Task: estimate the MGGAC result for Ba3As3P3N8O6 [P1].
Answer: hole conductivity effective mass (directional harmonic mean) 1.749 m_0

Task: estimate the r2SCAN0 result for Cd3Mg3S5Te [P3m1].
Answer: computed E_gap 2.0 eV

Task: estimate the HSE03 result for Lu4CS2 [Cmmm].
Answer: density of states within about 0.2 eV of the Fermi energy 0.343 states/eV per atom

Q: What does GAM give for NbVB8 [C2/m]?
A: The atomic volume is 8 Å³/atom.

Task: estimate the RPA@r2SCAN result for CdRuNiPb [F-43m].
Answer: formation energy 0.3 eV atom⁻¹

Task: estimate the PBEsol+DMFT result for TiAuAl2 [P4/mmm].
Answer: long-time d-shell moment in the paramagnet (maximum over sites) 0.181 μ_B, largest unscreened (instantaneous) d-shell local moment 1.668 μ_B and mass enhancement factor 1.157

Task: estimate the optPBE-vdW result for Nb5In3 [Cmmm].
Answer: density of states within about 0.2 eV of the Fermi energy 0.670 states/eV per atom

Q: What does PET-OMAD-S (machine-learned potential) give for WMoRhPt [Pmmm]?
A: The bulk modulus K is 282 GPa.

Task: estimate the N12-SX result for YTlSTe [R3m] (remark: doubtful).
Answer: electron effective mass m* 1.26 m_0

Q: What does HSE give for RaCd2Sb2 [P-3m1] (at 6 GPa) (remark: without LO-TO splitting)?
A: The highest phonon wavenumber at q = 0 (without LO–TO splitting) is 162 cm^-1.

Task: estimate the r²SCAN result for Sc2ZnAl [P4/mmm] ((110) in-plane biaxial strain of +3%).
Answer: out-of-plane strain normal to (110) -1.248 %

Q: What does r²SCAN give for ordered ZnS0.5Te0.5 [P3m1]?
A: The length of lattice vector a is 4.066 Å, the length of lattice vector c is 6.686 Å, the ρ_calc is 5.038 g/cm^3, the average distance from each atom to its closest neighbor is 2.417 Å, the minimum first-shell coordination distance d_min of S is 2.328 Å and the longest S–neighbour distance in the first coordination sphere is 2.438 Å.

Q: What does rev-vdW-DF2 give for zirconium(IV) selenide [R-3m] (pressurized to 4 GPa)?
A: The atomic volume is 24 Å³/atom.

Q: What does HSE give for Ca3PBr3 [Pm-3m] (-0.5% uniaxial strain along [001])?
A: The computed E_gap is 2.5 eV.

Q: What does GGA-PBEsol give for Zr2Ti2BiSb [I4mm]?
A: The formation energy is -0.5 eV atom⁻¹.

Q: What does SCAN give for metallic silver [Fm-3m] (uniaxially strained by +0.8% along [111])?
A: The computed E_gap is 0.0 eV.
When unstrained Ag (Fm-3m) is measured, the band gap is 0 eV (a metal, no gap).

Q: What does rSCAN give for MgCdSTe [Pmm2] (-4.5% biaxial strain in the (001) plane, other dimensions held)?
A: The computed E_gap is 1.5 eV.

Task: estimate the GGA-PBEsol result for InHBr [C2/m].
Answer: atomic volume 29 Å³/atom

Task: estimate the HSE result for AlTlBi2 [I-42d].
Answer: lowest optical phonon frequency at Γ (imaginary shown as negative) 19.11 cm^-1

Q: What does SCAN give for Ta2Nb2CN3 [Pmm2]?
A: The density of states within about 0.2 eV of the Fermi energy is 0.403 states/eV per atom.

Task: estimate the r2SCAN+D3(BJ) result for FrAgCu2Se2 [C2/m] (-2% biaxial strain in the (010) plane).
Answer: computed E_gap 1.8 eV

Task: estimate the DFT-LDA result for ordered Ba0.25Ca0.75Te [P4/mmm].
Answer: atomic volume 33 Å³/atom

Task: estimate the GGA-PBEsol result for InAlTe3 [P21/m].
Answer: electron effective mass m* 0.45 m_0

Task: estimate the GGA-PBEsol result for ordered CaTe0.25Se0.75 [R-3m] (remark: without LO-TO splitting).
Answer: highest phonon wavenumber at q = 0 (without LO–TO splitting) 249 cm^-1